First-principles data

| Crystal | Symmetry | experiment | Functional | Cell volume per atom [Å³ per atom] |
|---|---|---|---|---|
| NiGe₂ | Fm3̄m | - | DFT (r2SCAN) | 15.3 |
| ScMnSi | Pnma | - | DFT (r2SCAN) | 16.5 |
| YPd6O8 | Fm-3m | - | DFT (r2SCAN) | 14.7 |
| Ir₂Si | Fm3̄m | - | DFT (r2SCAN) | 14.7 |
| Th₃Ga₃CsTe₃ | P3̄1m | - | r²SCAN+rVV10 | 33.3 |
| B2 TlMg | Pm3̄m | volume = 23.88 Å³/atom (diffraction) | DFT (r2SCAN) | 23.9 |
| Sr10V6O25 | P-6 | - | DFT (r2SCAN) | 15.9 |
| IrTi₁₁O₂₄ | C2 | - | r²SCAN+U | 11.6 |
| Zr₄HgN₃ | R3m | - | DFT (r2SCAN) | 14.6 |
| Na₃GaO₄ | P1̄ | - | DFT (r2SCAN) | 13.6 |
| MoTa₇N₈ | P6̄m2 | - | DFT (r2SCAN) | 10.7 |
| GaZn₄Na | P6̄m2 | - | r²SCAN+rVV10 | 17.0 |
| FeNi₁₄CaO₁₆ | Cmmm | - | r²SCAN+U | 9.5 |
| CrCaSrF₇ | Pnma | - | r²SCAN+U | 14.3 |
| VAg₃O₄ | P4̄3n | VAg3O4 (C2/c): volume = 14.58 Å³/atom (100 K, diffraction) | DFT (r2SCAN) | 14.2 |
| Sn₂W₈Ta₁₄Cs₃Sb₄ | C2/m | - | r²SCAN+rVV10 | 22.7 |
| TaSc₂C₂Br | R3̄m | - | DFT (r2SCAN) | 16.1 |
| MnMoP | P6̄2m | - | DFT (r2SCAN) | 12.8 |
| PbZnTi₂ | Cmmm | - | DFT (r2SCAN) | 20.8 |
| Heusler InTiPd₂ | - | - | DFT (r2SCAN) | 16.4 |
| Ga₇Co₈Ge₅ | P3m1 | - | DFT (r2SCAN) | 13.3 |
| KZn7Pd7NbF48 | P1 | - | r²SCAN0 | 12.6 |
| ThCuYTe₄ | P2/m | - | r²SCAN+D4 | 33.0 |
| Be₇Zn₇AgTlS₁₆ | Cm | - | r²SCANh | 17.9 |